First-principles data

formula; space group; case; observed; functional; cell volume per atom [Å^3/atom]
MoSi; #198; -; -; LDA; 14.0
La6Sb3Se2S; #12; under uniaxial strain of +3% in the [010] direction; -; GGA-PBEsol; 30.9
infinite-layer SrCuO2; #123; under uniaxial strain of +3.6% in the [110] direction; -; MACE-MPA-0 (machine-learned potential); 13.9
HfNb2TiC4; #10; -; -; TM; 11.2
Mn3Cu; #221; -; -; GGA-PBEsol; 10.6
In4GaAs3Sb2; #160; at a pressure of 6 GPa; -; rev-vdW-DF2; 27.6
PtPd2Al; #123; -; -; r2SCAN-L; 14.8
NaLiIn2Te4; #82; -; -; r2SCAN+D3(BJ); 35.2
δ-TaNO; -; -; TaNO (P21/c): volume 10.76 Å³/atom (diffraction); MS0; 13.1
TaTiSb; #129; -; -; HSE; 18.6
Ag4Zr2Se3S3; #8; -; -; HSE; 23.8
Pb3ZnSTe2Se; #6; under uniaxial strain of -2.4% in the [001] direction; -; r²SCAN; 31.1
Ti3Ir2In3; P-62m; -; -; SevenNet-l3i5 (machine-learned potential); 18.0
Ag4TeS7; #1; under biaxial strain of +2.4% in the (001) plane; -; r²SCAN; 23.3
Pd3Ge; #140; -; -; HSE; 14.8
IGZO; #160; at a pressure of 4 GPa; -; r²SCAN; 11.5